Q: What does HSE06 give for K3(SH)S [P21/c, #14]?
A: The calculated minimum direct band gap is 2.84 eV.

Task: estimate the HSE06 result for Tl2Cu2SnTe4 [Fmm2, #42].
Answer: calculated minimum direct band gap 0.93 eV and calculated Eg^SOC 0.59 eV

Q: What does r2SCAN+rVV10 give for Na4WO5 [P-1]?
A: The formation energy from the elements is -2.2 eV per atom.

Q: What does r2SCAN give for the (010) surface plane of Cd15Be8RuO24 [P1, #1]?
A: The specific surface energy is 0.8 J/m2.

Task: estimate the r2SCAN result for Fe3Co4Ge2 [P-3m1, #164].
Answer: net magnetization 1.6 Bohr magnetons per atom

Q: What does r2SCAN give for CaLaFeVO6 [Pc]?
A: The average volume per atom is 11 Å³/atom.

Q: What does the Bethe-Salpeter equation (on r2SCAN's bands, from HSE06's gap) give for InPF6 [R-3m, #166] (gap: HSE06)?
A: The first bright exciton energy (based on the HSE06 gap) is 4.48 eV.

Task: estimate the r2SCAN result for Lu2ReIr3 [P63/mmc, #194].
Answer: average volume per atom 17 Å³/atom

Task: estimate the r2SCANh result for Ga2GeSe [I-42d, #122].
Answer: average volume per atom 24 Å³/atom

Task: estimate the r2SCAN result for phosphorus at an interstitial site in δ′-NbN [P63/mmc, #194].
Answer: Δμ_tot of the cell upon incorporation of a single P atom 0.00 Bohr magnetons

Task: estimate the r2SCAN+rVV10 result for CaCo2Si2 [I4/mmm, #139].
Answer: D_calc 4.85 g/cm³, ΔE vs. competing phases -45 meV/atom, E_coh per atom 4.92 eV per atom and density of states at the Fermi energy 0.32 per eV per atom

Q: What does r2SCAN+rVV10 give for the (21-30) surface plane of Y3SiN2 [P63/mmc, #194]?
A: The work function is 2.6 eV.

Q: What does r2SCAN+rVV10 give for BaAs2P [C2/m, #12]?
A: The net magnetization is 0.0 Bohr magnetons per atom.

Q: What does r2SCAN give for the (110) surface plane of Mn3Pd5 [Cmmm, #65]?
A: The specific surface energy is 1.8 J/m2.

Q: What does r2SCAN+rVV10 give for Sr3Au2 [R-3, #148]?
A: The average volume per atom is 33 Å³/atom.
In experiments on it, the volume is 32.59 Å³/atom (diffraction).

Q: What does r2SCAN+rVV10 give for Li2FeI4 [P-42m, #111]?
A: The maximum magnetic moment on an individual atom is 3.47 Bohr magnetons, the magnetisation μ0M is 0.00 T and the min(E_non-FM) − EFM is -3 meV per magnetic atom.